SrThSc2PtGeN in #129 by r²SCAN => G 46 GPa, Young's modulus 117 GPa
PdSnTe(201) slab in #198 by r²SCAN => surface energy γ 0.69 J/m^2
BaGeC2 in #63 by r²SCAN => density 4.66 g/cm3, energy above the convex hull of competing phases -26 meV/atom, cohesion energy 5.68 eV per atom, N(EF) 0.27 per eV per atom
GdAl23ZrSi5O48(10-1) slab in #6 by r²SCAN => surface energy γ 1.19 J/m^2
NaCu2Ta4O12 in #59 by r²SCAN => max. atomic moment 0.52 Bohr magnetons, volume magnetization μ0M 0.05 T, magnitude of the spin polarisation P at the Fermi energy 100 %, energy advantage of parallel spin alignment over the best alternative arrangement 5 meV per magnetic atom
ScHf8TiN12(001) slab in #10 by r²SCAN => electron work function 3.68 eV
La2Ti3O9(31-1) slab in #12 by r2SCAN+rVV10 (remark: from the mean of two faces 1.8 eV apart; a learned potential puts a cut that couldn't be used 0.09 J/m² lower; the crystal distorts in a learned potential) => E_vac − E_CBM (semilocal DFT) 3.25 eV, semilocal IP 5.74 eV
Ta4BTe8 in #55 by HSE06 => calculated E_gap 0.00 eV
PdCd15Ge8Si8P32(100) slab in #81 by r²SCAN => surface energy γ 0.90 J/m^2
CaN9 in #2 by r²SCAN => total magnetic moment per atom 0.00 μB per atom
Zr3MoSi4O16 in P-4m2, no spin by r²SCAN => density 4.71 g/cm3, cohesion energy 6.72 eV per atom
NdTaO4 in #14 by r²SCAN => V/N 13.9 Å^3/atom; vs measured: NdTaO4 (C2/c): volume = 13.06 Å³/atom (diffraction)